Cs₂SnPbSe₆ in P1, #1, +2% biaxial strain in the (001) plane, other dimensions held | DFT (PBEsol) | electron effective mass 0.54 mₑ
HfMnRhRu in P4̄2m, #111 | PET-OMat-S (machine-learned potential) | volume per atom 15.5 Å³/atom
VTiSi4 in F222, +3% biaxial strain in the (001) plane, other dimensions held | r2SCAN meta-GGA | mean nearest-neighbour distance 2.508 Å | shortest V–X distance (X in the first shell) 2.536 Å | maximum first-shell bond length around vanadium 2.817 Å
Ga₅AlN₃As₃ in P3m1, #156 | r2SCAN meta-GGA | average DOS within approximately ±0.4 eV of the Fermi level 0.062 states/eV per atom
ZnAuAg₃ in Cm, #8 | r2SCAN meta-GGA | volume per atom 16.7 Å³/atom
Sr2CaRuO6 in I4/m, -0.8% biaxial strain in the (001) plane | DFT (PBEsol) | average DOS within approximately ±0.2 eV of the Fermi level 0.400 states/eV per atom | spin polarization near the Fermi level 81.19 % | largest atomic spin magnetic moment 1.242 μB | E_strain 1.187 meV per atom | average in-plane stress (tensile positive) -1.653 GPa
Cs₂BaCdAs₂ in Pccm, #49 | HSE06 hybrid DFT | ρ 4.795 g/cm3 | mean nearest-neighbour distance 3.163 Å
ScInSeTe₂ in R3̄m, #166, R-3m order with 0% unlike pairs | rev-vdW-DF2 | ΔHf -0.81 eV atom⁻¹
Hf₂CAs in P6₃/mmc, #194 | r2SCAN meta-GGA | bulk modulus B 181 GPa
Ca2LuPt7P3 in I-4m2 | r2SCAN meta-GGA | ΔHf -1.16 eV atom⁻¹
Co₂PdPtNi₈ in C2/m, #12 | MACE-MPA-0 (machine-learned potential) | volume per atom 11.8 Å³/atom
Cu₃Pt₂Ni in P3m1, #156 | HSE06 hybrid DFT | ΔHf -0.14 eV atom⁻¹
Pd₃Cu₇ in C2/m, #12 | DFT (PBEsol) (remark: without LO-TO splitting) | maximum zone-center phonon frequency (no LO-TO splitting) 252 cm^-1
Rh₄AgCu in Amm2, #38 | r2SCAN meta-GGA | ρ 11.51 g/cm3 | mean nearest-neighbour distance 2.628 Å | lattice constant a 4.430 Å | unit cell dimension b 8.017 Å | unit-cell parameter c 4.736 Å | average of the 12 shortest interatomic distances from the Rh site 2.706 Å
Ir₃CuAl₄ in I4/mmm, #139, I4/mmm order with 50% unlike pairs | r²SCAN+SOC (remark: doubtful: it includes the strain energy of another functional's geometry) | ΔHf -0.82 eV atom⁻¹
TiSi₃O₈ in P2/m, #10, +1.5% biaxial strain in the (001) plane | revTPSS (remark: doubtful) | electron effective mass 1.10 mₑ
alpha-Ga2O3 in R-3c, -1.2% biaxial strain in the (10-10) plane | r2SCAN meta-GGA | electron effective mass 0.25 mₑ [experimental value: Ga2O3 (alpha (corundum, rhombohedral), R-3c): electron mass 0.297 m_e (film, in the basal plane, infrared ellipsometry)]
Sr₃Bi₂O₄Te₂ in R3̄m, #166 | rVV10 | Debye temperature from elastic wave velocities 209.3 K
CH₇N₇O₄ in Pc, #7 | r²SCAN+D4 | volume per atom 9.0 Å³/atom [experimental value: volume 9.59 Å³/atom (293 K, diffraction)]
SrMnIrAs2 in F222, +1.6% uniaxial strain along [001] | optPBE-vdW | average DOS within approximately ±0.4 eV of the Fermi level 0.523 states/eV per atom | largest atomic spin magnetic moment 2.724 μB | E_strain 0.589 meV per atom | uniaxial stress (tension positive) 0.705 GPa
V3CoNi2Si3 in P3m1 | r2SCAN meta-GGA | lattice constant a 3.722 Å | unit-cell parameter c 10.04 Å | ρ 5.699 g/cm3 | mean nearest-neighbour distance 2.315 Å
LaY₂Al₃O₉ in Cm, #8 | DFT-LDA | theoretical Eg 2.30 eV
VMo₂Se₄Te₂ in P3m1, #156, on the lattice of NbMo2Se4Te2 | TM | largest atomic spin magnetic moment 1.002 μB
PdNiGe₂ in P2₁/m, #11, -1.2% uniaxial strain along [001] | BLYP | theoretical Eg 0.00 eV